Simulation summary

HSE06, on the structure from r²SCAN+rVV10, of the electrons alone, at long wavelengths run on CsCuS (space group Cmcm) finished: refractive index in HSE06 = 1.904, birefringence in HSE06 = 0.375
r²SCAN+U run on K2Co(SeO4)2·2H2O (space group P-1) finished: largest atomic moment = 2.64 μB, magnetisation = 0.00 T, lead of parallel spins over the best other order = -3 meV per magnetic atom
DFT (PBEsol) run on HfTi2Ni9 (space group P63/mmc) finished: net magnetic moment = 0.00 μB per atom
r²SCAN, on the structure from r²SCAN+rVV10 run on caesium tungstate (space group C2/m) finished: electronic permittivity in r2SCAN = 2.74
r2SCAN meta-GGA run on Sc3ReAu2 (space group P-3m1) finished: bulk modulus = 130 GPa
r²SCAN+U run on Cl6KMnTl (space group R3) finished: density = 3.38 g/cm³
HSE06 hybrid DFT run on BaO6PbRaTe (space group I-4) finished: theoretical band gap = 2.94 eV
GW (G0W0@r²SCAN) run on xenotime-type lutetium orthophosphate finished: theoretical band gap = 9.22 eV [experimental value: optical gap = 8.6 eV (host exciton creation energy)]
DFT (PBE) run on PdSiZr (space group Pnma) finished: net magnetic moment = 0.00 μB per atom
r²SCAN+rVV10 run on AuS2Tl (space group P21/c) finished: bulk modulus = 30 GPa
DFT (PBE) run on RbVTe2 (space group P-3m1) finished: net magnetic moment = 0.50 μB per atom
r2SCAN meta-GGA run on GaRb2Te4Tl (space group I-42m) finished: volume = 36.6 Å³ per atom
r2SCAN meta-GGA run on NiP3Si2 (space group Imm2) finished: shear modulus = 62 GPa, Young's modulus = 158 GPa
HSE06 hybrid DFT run on As4GeSr4 (space group P-43n) finished: theoretical least direct gap = 1.42 eV
r²SCAN+rVV10 run on MnN2Rb (space group Fd-3m) finished: density = 4.48 g/cm³, energy above competing phases = 24 meV/atom, cohesive energy = 3.87 eV/atom, states at Fermi level = 0.43 per eV per atom
HSEsol run on Cs2LiP2Sc (space group Ibam) finished: theoretical band gap = 1.78 eV